DFT results

- FeTeO3F (space group No. 14): r²SCAN total magnetic moment per atom 0.00 Bohr magnetons per atom
- tetragonal CsO2, -1% (001) biaxial strain: SevenNet-l3i5 (machine-learned potential) elastic strain energy 0.714 meV atom⁻¹, mean biaxial stress (tension positive) -0.479 GPa
- Sr2ScVO6 (space group No. 123): PET-OMAD-S (machine-learned potential) (remark: without LO-TO splitting) highest phonon wavenumber at q = 0 (without LO–TO splitting) 788 cm^-1
- ice VIII (H2O), +1% (001) biaxial strain: CHGNet 0.3.0+D3(BJ) (machine-learned potential) average volume per atom 6.3 A^3/atom; vs lab value: unstrained H2O (I41/amd): volume 6.20 Å³/atom (diffraction)
- Ge3Si7 (space group R3m): PET-MAD-S 1.6 (machine-learned potential) elastic stiffness coefficient c44 45.35 GPa, Poisson's ratio (Voigt–Reuss–Hill average) 0.244, empirically estimated Vickers hardness 7.665 GPa, longitudinal wave speed c_L in a polycrystal 6.744 km/s, S-wave velocity of the polycrystalline material 3.924 km/s, elastic Debye temperature θ_D 470.7 K
- pyrochlore La2Ti2O7 (space group Fd-3m), +1.5% uniaxial strain along [110]: HSE computed bandgap 4.26 eV; vs lab value: unstrained La2Ti2O7 (monoclinic perovskite, P21): band gap 3.8 eV
- PdCo2NiO4 (space group No. 10): GGA-PBE computed bandgap 0.00 eV
- TiGeSi (space group No. 22), uniaxial strain ε = +1.5% along [001]: GGA-PBE unit cell dimension a 4.915 angstrom, b lattice parameter 8.463 angstrom, c lattice constant 8.830 angstrom, D_calc 5.373 g/cc, average nearest-neighbour interatomic distance 2.620 angstrom, smallest first-neighbour distance of silicon 2.616 angstrom
- ordered InP0.5Sb0.5 (space group No. 160), uniaxial strain ε = +1.5% along [0001]: DFT-LDA density of electronic states g(E) within roughly 0.2 eV on either side of the Fermi level 0.064 states/eV per atom
- RuCoNiSi6 (space group No. 156), +0.75% (0001) biaxial strain: MACE-MPA-0 (machine-learned potential) average volume per atom 13.9 A^3/atom
- GeSi6C7 (space group No. 160): r2SCAN+rVV10 (remark: doubtful: it includes the strain energy of another functional's geometry) formation energy from the elements 0.69 eV atom⁻¹
- DyCeFe2Si2 (space group No. 99), +1% (001) biaxial strain: PET-OMat-S (machine-learned potential) elastic strain energy 2.265 meV atom⁻¹, mean biaxial stress (tension positive) 2.009 GPa
- WMoS2Se2 (space group No. 187): DFT-LDA electron band mass 0.49 m_0
- YGaN2 (space group P4/mmm): GGA-PBEsol min. optical phonon freq. at Γ (imag. as negative) -263.0 cm^-1
- PtNi2Cu4 (space group R3m): EAM (force field) min. optical phonon freq. at Γ (imag. as negative) 40.01 cm^-1
- CuAsH4 (space group No. 65), under 4 GPa: rev-vdW-DF2 unit cell dimension a 5.867 angstrom, b lattice parameter 5.898 angstrom, c lattice constant 2.931 angstrom, D_calc 4.666 g/cc, average nearest-neighbour interatomic distance 1.781 angstrom, mean bond length between the As site and its 6 nearest neighbours 1.891 angstrom
- Pt2Mo-type VNi2 (space group Immm), -2% uniaxial strain along [010]: MS2 density of electronic states g(E) within roughly 0.2 eV on either side of the Fermi level 0.830 states/eV per atom, Fermi-surface average of v_F 3.474 10⁵ m/s
- ordered Ta0.2Nb0.8N (space group No. 187): r²SCAN formation energy from the elements -1.38 eV atom⁻¹
- MoAl2 (space group No. 225): DFT-LDA (remark: doubtful) min. optical phonon freq. at Γ (imag. as negative) 255.1 cm^-1
- KAu5 (space group P6/mmm): r²SCAN density of electronic states g(E) within roughly 0.2 eV on either side of the Fermi level 0.209 states/eV per atom
- rock-salt BaS (space group No. 225): PET-OMAD-S (machine-learned potential) average volume per atom 31.9 A^3/atom; vs lab value: volume 32.58 Å³/atom (diffraction)
- brannerite-type ZnV2O6: GGA-PBEsol (remark: doubtful) electron band mass 1.56 m_0
- Al6P2As3Sb (space group No. 8), uniaxial strain ε = +1.6% along [001]: GFN1-xTB (tight binding) (remark: without LO-TO splitting) highest phonon wavenumber at q = 0 (without LO–TO splitting) 400 cm^-1
- Sr3HfSnO7 (space group I4mm), +2.25% biaxial strain in the (001) plane, other dimensions held: MACE-MPA-0 (machine-learned potential) elastic strain energy 13.40 meV atom⁻¹, mean biaxial stress (tension positive) 6.051 GPa
- AgLiCl2 (space group No. 166): PBE+D3 (remark: without LO-TO splitting) highest phonon wavenumber at q = 0 (without LO–TO splitting) 316 cm^-1
- Zr3TiS8 (space group Pmm2): DFT-LDA D_calc 4.222 g/cc, average nearest-neighbour interatomic distance 2.480 angstrom, unit cell dimension a 4.255 angstrom, b lattice parameter 8.635 angstrom, c lattice constant 6.188 angstrom, mean first-shell distance at the S site 2.771 angstrom
- RuNiAl2 (space group P4/mmm), +2.4% uniaxial strain along [001]: LAK computed bandgap 0.00 eV
- Al2NAs (space group P3m1): PET-OMAD-S (machine-learned potential) G_VRH 31.30 GPa, modulus of elasticity (Hill average) 84.93 GPa, elastic stiffness coefficient c11 129.6 GPa, elastic stiffness coefficient c12 82.08 GPa, elastic stiffness coefficient c13 69.50 GPa, elastic stiffness coefficient c33 198.3 GPa
- Ge3N4 (space group P31c): HSE06@PBE computed minimum vertical band gap 3.435 eV
- GeSiN2O (space group No. 9): GGA-PBE D_calc 3.651 g/cc, average nearest-neighbour interatomic distance 1.707 angstrom, unit cell dimension a 9.211 angstrom, b lattice parameter 5.683 angstrom, c lattice constant 5.030 angstrom, β (conventional cell) 90.69 °
- MnTe (space group No. 194), +1% (0001) biaxial strain: r²SCAN computed minimum vertical band gap 0.840 eV; vs lab value: unstrained MnTe (NiAs type, P63/mmc): smallest direct gap 1.3 eV (approximate)
- Cd3Cu3P4 (space group No. 111): PET-OMAD-S (machine-learned potential) average volume per atom 18.8 A^3/atom